wurtzite InSb [No. 186]
functional: DFT-LDA
ρ: 5.834 g cm⁻³
avg. NN distance r<sub>NN</sub>: 2.794 Å
lattice constant a: 4.554 Å
lattice constant c: 7.498 Å
mean Sb-site bond distance (CN = 4): 2.796 Å
experiment: InSb (P63mc): a = 4.571, c = 7.522 Å (nanostructure, X-ray diffraction); InSb (zincblende, F-43m): density 5.7751 g/cm³ (300 K)

rhombohedral ordered Ba<sub>0.5</sub>Sr<sub>0.5</sub>O [No. 166], -3.6% (11-20) biaxial strain
functional: HSE06@PBE
computed lowest direct bandgap: 3.822 eV

trigonal ScLuO<sub>3</sub> [No. 156]
functional: GGA-PBEsol
effective mass of electrons: 0.99 m₀

tetragonal Ba<sub>2</sub>ScNbO<sub>6</sub> [No. 123], +2% uniaxial strain parallel to [110]
functional: PET-OMat-S (machine-learned potential)
E<sub>strained</sub> − E<sub>unstrained</sub>: 3.988 meV/atom
applied uniaxial stress (σ > 0 for tension): 4.376 GPa

LiCuS [P4/nmm]
functional: PET-OMat-S (machine-learned potential)
energy relative to the ordered F-43m structure: 33.04 meV/atom

19H-SiC [P3m1], +3% biaxial strain in the (0001) plane
functional: GGA-PBE
E<sub>strained</sub> − E<sub>unstrained</sub>: 31.38 meV/atom
average in-plane stress (tensile positive): 15.29 GPa

orthorhombic ZrTiSiGe [No. 25]
functional: GGA-PBEsol
E<sub>f</sub>: -0.59 eV atom⁻¹

trigonal ordered Mg<sub>0.25</sub>Zn<sub>0.75</sub>S [No. 156], -0.75% (0001) biaxial strain
functional: GGA-PBE
computed bandgap: 2.37 eV
experiment: Mg0.25Zn0.75S (alloy, P63mc): band gap 3.95 eV (film, 300 K, optical transmission)